DFT results

* orthorhombic InCuKS<sub>3</sub> in Imm2: PET-MAD-S 1.6 (machine-learned potential) (remark: without LO-TO splitting) top optical phonon 361 cm⁻¹
* orthorhombic ordered Sn<sub>0.5</sub>Ge<sub>0.5</sub> in Pmma, [100], [010] shear strain component = +0.75%: PET-OMAD-S (machine-learned potential) (remark: without LO-TO splitting) top optical phonon 233 cm⁻¹
* monoclinic NiCo<sub>2</sub>MnB<sub>4</sub> in Pm: MACE-MPA-0 (machine-learned potential) (remark: without LO-TO splitting) top optical phonon 709 cm⁻¹
* trigonal ordered AlP<sub>0.5</sub>As<sub>0.5</sub> in P3m1, +3.6% (0001) biaxial strain, out-of-plane dimension fixed: GGA-PBE (remark: without LO-TO splitting) top optical phonon 381 cm⁻¹
* α-Ti in P63/mmc, +0.8% biaxial strain in the (0001) plane: MEAM (force field) (remark: without LO-TO splitting) top optical phonon 256 cm⁻¹
* monoclinic ordered TiSi<sub>0.5</sub>Ge<sub>0.5</sub> in P2/m: GGA-PBE (remark: without LO-TO splitting) top optical phonon 339 cm⁻¹
* alpha-SnO in P4/nmm: LDA (remark: without LO-TO splitting) top optical phonon 473 cm⁻¹
* orthorhombic MgSiAs<sub>2</sub> in Pna2<sub>1</sub>: PET-OMat-S (machine-learned potential) (remark: without LO-TO splitting) top optical phonon 391 cm⁻¹
* K3Sb in P63/mmc, at 3 GPa: r²SCAN (remark: without LO-TO splitting) top optical phonon 167 cm⁻¹
* cryolite-type Na<sub>3</sub>ScCl<sub>6</sub>, (001) plane strained biaxially by -0.8%: GGA-PBE (remark: without LO-TO splitting) top optical phonon 308 cm⁻¹
* B2 RhY in Pm-3m: r²SCAN (remark: without LO-TO splitting) top optical phonon 147 cm⁻¹
* tetragonal ordered InP<sub>0.5</sub>As<sub>0.5</sub> in I-42d: GFN1-xTB (tight binding) (remark: without LO-TO splitting) top optical phonon 336 cm⁻¹
* monoclinic Al<sub>6</sub>PAs<sub>5</sub> in Cm: PET-MAD-S 1.6 (machine-learned potential) (remark: without LO-TO splitting) top optical phonon 415 cm⁻¹
* cubic CaTlCl<sub>3</sub> in Pm-3m, same cell size and shape as CsCaCl<sub>3</sub>: LDA (remark: without LO-TO splitting) top optical phonon 306 cm⁻¹
* BiSbSe<sub>2</sub>Te, nanosheet: GGA-PBEsol (remark: without LO-TO splitting) top optical phonon 189 cm⁻¹
* wurtzite MgTe, (11-20) plane strained biaxially by +1%: GGA-PBEsol (remark: without LO-TO splitting) top optical phonon 259 cm⁻¹
* monoclinic ordered Ge<sub>0.25</sub>Si<sub>0.75</sub> in P2/m, (001) plane strained biaxially by +0.8%: GGA-PBEsol (remark: without LO-TO splitting) top optical phonon 490 cm⁻¹ [measured: Ge0.25Si0.75 (diamond-type random alloy, Fd-3m): highest zone-centre phonon 502 cm⁻¹ (film, 300 K, Raman scattering)]
* wurtzite SiGe in P63mc, +2.4% biaxial strain in the (10-10) plane: GGA-PBE (remark: without LO-TO splitting) top optical phonon 388 cm⁻¹ [measured: Si0.5Ge0.5 (diamond-type random alloy, Fd-3m): highest zone-centre phonon 490 cm⁻¹ (film, 300 K, Raman scattering)]
* ε-Fe, -1.5% uniaxial deformation along [11-20]: PET-OMAD-S (machine-learned potential) (remark: without LO-TO splitting) top optical phonon 292 cm⁻¹
* orthorhombic W<sub>3</sub>Ta<sub>2</sub>CN<sub>4</sub> in Amm2: PET-OMat-S (machine-learned potential) (remark: without LO-TO splitting) top optical phonon 681 cm⁻¹
* trigonal Ta<sub>2</sub>NbO<sub>6</sub> in P-3m1, +2.4% (0001) biaxial strain, out-of-plane dimension fixed: CHGNet 0.3.0 (machine-learned potential) (remark: without LO-TO splitting) top optical phonon 525 cm⁻¹
* tetragonal GeHf<sub>5</sub>N<sub>8</sub> in I-4: PET-MAD-S 1.6 (machine-learned potential) (remark: without LO-TO splitting) top optical phonon 799 cm⁻¹
* rhombohedral B<sub>6</sub>P in R-3m, at p = 1.5 GPa: GGA-PBE (remark: without LO-TO splitting) top optical phonon 1052 cm⁻¹
* ceria (CeO<sub>2</sub>), (111) plane strained biaxially by +0.5%: GGA-PBEsol (remark: without LO-TO splitting) top optical phonon 432 cm⁻¹ [measured: unstrained CeO2 (cubic fluorite, Fm-3m): highest zone-centre phonon 462 cm⁻¹ (powder, Raman spectroscopy)]
* tetragonal ZnPb<sub>2</sub>Te<sub>3</sub> in I4/mmm: PET-MAD-S 1.6 (machine-learned potential) (remark: without LO-TO splitting) top optical phonon 158 cm⁻¹
* Ca2TiBiO6 in Fm-3m: SevenNet-0 (machine-learned potential) (remark: without LO-TO splitting) top optical phonon 764 cm⁻¹
* KLaHf2O6 in I-42m, -1.5% uniaxial strain along [001]: GGA-PBEsol (remark: without LO-TO splitting) top optical phonon 821 cm⁻¹
* tetragonal VTiO<sub>4</sub> in I-4m2: PET-OMat-S (machine-learned potential) (remark: without LO-TO splitting) top optical phonon 595 cm⁻¹
* orthorhombic ZnCl<sub>2</sub> in Pnnm: GGA-PBEsol (remark: without LO-TO splitting) top optical phonon 300 cm⁻¹
* rhombohedral ordered In<sub>2</sub>S<sub>1.5</sub>Se<sub>1.5</sub> in R32: r²SCAN (remark: without LO-TO splitting) top optical phonon 289 cm⁻¹
* Hg2Ta2O7 in Fd-3m: GGA-PBEsol (remark: without LO-TO splitting) top optical phonon 894 cm⁻¹
* cotunnite-type ThS<sub>2</sub>: r²SCAN (remark: without LO-TO splitting) top optical phonon 334 cm⁻¹